Ba2CaWO6 in I4/m, neutral O vacancy (4-fold site), 30-atom cell by PBE (remark: doubtful) → total spin magnetic moment of the cell 0.241 μB, highest spin magnetic moment among all atomic sites 0.044 μB
Ba1 P1 Se3 (010) in P21/c, 12.2 Å thick layer by PBEsol → E_vac − E_F 4.34 eV
Mn1 Ni1 Se1 Te1 (11-20) in P3m1, 5.8 Å thick layer by PBEsol → E_vac − E_F 4.97 eV
α-cristobalite SiO2 in P41212, (100) surface, 5.0 Å film by LDA → conduction band minimum below the vacuum level 2.49 eV [measured: SiO2 (phase not stated): electron affinity 0.9 eV]
C4 Cs4 Pd1 Pt1 in P-3m1 by r2SCAN → calculated largest gap near E_F 1.605 eV, calculated energy gap between occupied and unoccupied states 1.605 eV
niobium phosphide in P-6m2, point defect Cr_Nb, +1.5% equibiaxial strain parallel to (0001), Cr doping level 25% by PBEsol → electronic DOS in a window of about ±0.4 eV centered on the Fermi energy 0.430 states/eV per atom
Al2 Mg5 in C2/m by LDA → electronic DOS in a window of about ±0.4 eV centered on the Fermi energy 0.357 states/eV per atom
ordered GaP0.6As0.4 (11-20) in R3m, 4.0 Å thick layer by PBE → calculated band gap 1.78 eV [measured: bulk GaP0.6As0.4 (alloy, F-43m): band gap 2.1 eV (300 K)]
Bi3 Sb1 Se2 Te4 (010) in Cm, 8.6 Å thick layer by PBEsol → mean nearest-neighbour distance 2.801 Å, film thickness (nucleus to nucleus) 6.743 Å, minimum nearest-neighbour distance 2.690 Å
Fe4Cu2PtNi in Amm2 by PBEsol → enthalpy of formation 0.03 eV atom⁻¹
Br6 Sn1 Zn1, two-dimensional crystal by HSEsol → calculated largest gap near E_F 3.033 eV, calculated energy gap between occupied and unoccupied states 3.033 eV
selenium in P3121, point defect Cu_i^0, simulation box of 27 atoms by PBEsol → greatest distance moved by any host atom 0.447 Å
hexagonal MnNiGe by SevenNet-0 (machine-learned potential) → mean atomic volume 12.6 A^3/atom
HAlO2 in Cmc21, neutral O vacancy (4-fold site), under +0.8% of biaxial strain in the (010) plane, 32-atom cell, from the pure elements by SevenNet-l3i5+D3(BJ) (machine-learned potential) → formation enthalpy 7.85 eV
Mg4 Sr1 Ti1 in P-6m2 by LDA → spin polarization near the Fermi level -5.78 %, highest spin magnetic moment among all atomic sites 0.683 μB
hexagonal close-packed titanium, point defect Sc_Ti, 1 out of 36 by PBE → unit-cell parameter a 2.949 Å, c-axis lattice parameter 4.663 Å, average bond length at the dopant site (12 nearest neighbors) 2.959 Å, relative change in volume per atom 0.857 %
Al3 As4 Ga3 P2 in P1 by r2SCAN → average nearest-neighbor distance around P (CN = 4) 2.378 Å
Ge2 N2 O1 (110) in Cmc21, 4.9 Å thick layer by vdW-DF-cx → calculated band gap 1.93 eV
Ga2 Sc1 Si2 Ta1 in C2 by PET-OMAD-S (machine-learned potential) → enthalpy of formation -0.36 eV atom⁻¹
Au1 Li1 S1 in Fddd, point defect Va_Au^0, simulation box of 24 atoms by PBE (remark: doubtful) → total spin magnetic moment of the cell 0.493 μB, highest spin magnetic moment among all atomic sites 0.076 μB
thallium indium disulfide-II (11-20), 3.8 Å thick layer by LDA → conduction band minimum below the vacuum level 4.44 eV
2H-lanthanum dibromide, point defect Ti_La, 1 out of 8 by optB88-vdW → electronic DOS in a window of about ±0.4 eV centered on the Fermi energy 0.673 states/eV per atom, spin polarization near the Fermi level -11.58 %, total spin magnetic moment of the cell 2.583 μB, highest spin magnetic moment among all atomic sites 1.759 μB
ordered Sn0.5Ge2Si0.5N4 in C2/m, point defect Si_Ge^0 (6-fold site), simulation box of 28 atoms by PBE → calculated largest gap near E_F 1.223 eV, calculated energy gap between occupied and unoccupied states 1.223 eV
Mg1 W1 (100) in Cmmm, 11.8 Å thick layer by PBE → γ_surf 1.83 J m-2